Computed values

DFT-PBEsol gives Fe2CoPtNi8 in Amm2, no. 38 (ε = -3.6% along [001], all other strain components zero) a density of states within about 0.4 eV of the Fermi level of 1.057 states/eV per atom, a spin polarisation near the Fermi level of -47.13 %, a largest spin moment on one atom of 2.722 μB, an energy relative to the unstrained cell of 19.76 meV/atom and a uniaxial stress, positive in tension of -16.71 GPa.
DFT-r2SCAN gives ThFe4Al8 in I4/mmm, no. 139 (uniaxially strained by +1.5% along [110]) a density of states within about 0.4 eV of the Fermi level of 0.504 states/eV per atom, a spin polarisation near the Fermi level of -36.51 % and a largest spin moment on one atom of 1.964 μB. Measurements on unstrained ThFe4Al8 (I4/mmm) find an ordered moment of 1 μB (powder, for Fe, 1.5 K, neutron diffraction).
rev-vdW-DF2 gives Ni2PBr in P-6m2, no. 187 (lattice fixed to that of Cu2PBr) a density of states within about 0.4 eV of the Fermi level of 1.014 states/eV per atom, a spin polarisation near the Fermi level of -41.36 % and a largest spin moment on one atom of 0.928 μB.
DFT-PBEsol gives CoNi4Si10 in Immm, no. 71 ((010) biaxial strain, ε = +2%) (remark: doubtful: the average over energy may be far from the value at the Fermi level itself, and can even change the other way) a density of states within about 0.4 eV of the Fermi level of 0.228 states/eV per atom.
DFT-PBE gives cubic perovskite SrNbO3 a density of states within about 0.4 eV of the Fermi level of 0.252 states/eV per atom.
PBE+U predicts that karelianite (V2O3) (spin-unpolarized) (remark: doubtful) has a density of states within about 0.4 eV of the Fermi level of 0.957 states/eV per atom.
DFT-PBE gives TiTa2Co9 in P4/mmm, no. 123 (external pressure of 7.5 GPa) a density of states within about 0.4 eV of the Fermi level of 1.035 states/eV per atom.
r²SCAN+rVV10 gives Co3NiSi8 in C2/m, no. 12 (uniaxially strained by -1.2% along [001]) a density of states within about 0.4 eV of the Fermi level of 0.246 states/eV per atom, an energy relative to the unstrained cell of 1.252 meV/atom and a uniaxial stress, positive in tension of -2.743 GPa.
DFT-PBE gives Ru2PtPdSi8 in R3m (at 6 GPa) (remark: doubtful: the average over energy may be far from the value at the Fermi level itself, and can even change the other way) a density of states within about 0.4 eV of the Fermi level of 0.335 states/eV per atom.
r²SCAN+D3(BJ) gives B2NP in P3m1, no. 156 a density of states within about 0.4 eV of the Fermi level of 0.221 states/eV per atom.
DFT-PBE predicts that Bi5SbAs6 in Cm, no. 8 (lattice fixed to that of Sn5SbAs6) has a density of states within about 0.4 eV of the Fermi level of 0.277 states/eV per atom.
DFT (LDA) predicts that InGaSb2 in C222, no. 21 has a density of states within about 0.4 eV of the Fermi level of 0.401 states/eV per atom.
SCAN gives Nb3VO8 in C2/m, no. 12 a density of states within about 0.4 eV of the Fermi level of 0.340 states/eV per atom, a spin polarisation near the Fermi level of 41.37 % and a largest spin moment on one atom of 2.043 μB.
DFT-PBE predicts that Ge3Si2C7 in Cm, no. 8 ((100) biaxial strain, ε = +2.4%) has a density of states within about 0.4 eV of the Fermi level of 0.185 states/eV per atom, an energy relative to the unstrained cell of 11.83 meV/atom and a mean in-plane stress, positive in tension of 7.202 GPa.
r²SCAN+SOC predicts that Au2In3Sn in R-3m (R-3m order with 25% unlike pairs) has a density of states within about 0.4 eV of the Fermi level of 0.325 states/eV per atom.
PW91 gives Cu12Sn2SiGe in Fmm2, no. 42 a density of states within about 0.4 eV of the Fermi level of 0.260 states/eV per atom.